Calculated properties

rhombohedral PbNb2O6 (R3m); r²SCAN+rVV10; total magnetic moment per atom 0.00 μB/atom
potassium erbium telluride KErTe2 (R-3m); r²SCAN+rVV10; ΔH_f -1.64 eV/atom
gallium aluminum oxide GaAlO3 (R32); r²SCAN; calculated density 5.30 g/cc; E_hull (compound itself excluded from the hull) 20 meV/atom; cohesive energy (E_coh) 5.67 eV/atom
Ba9Nb2OCN10 (P-1); r²SCAN+rVV10; average volume per atom 20.2 Å3/atom [measured: volume = 20.44 Å³/atom (diffraction)]
hafnium zirconium carbide Hf4ZrC4 (P-1); r²SCAN; calculated density 11.24 g/cc; E_hull (compound itself excluded from the hull) 10 meV/atom; cohesive energy (E_coh) 7.84 eV/atom; density of states at the Fermi energy 0.26 per eV per atom
intermetallic Ta2WRu (Fm-3m); r²SCAN; compression modulus 268 GPa
strontium oxyorthosilicate (I4/mcm); r²SCAN; calculated density 4.83 g/cc; E_hull (compound itself excluded from the hull) 11 meV/atom; cohesive energy (E_coh) 5.91 eV/atom
intermetallic HfPtSn (F-43m); r²SCAN+rVV10; modulus of elasticity in shear 75 GPa; Young modulus 194 GPa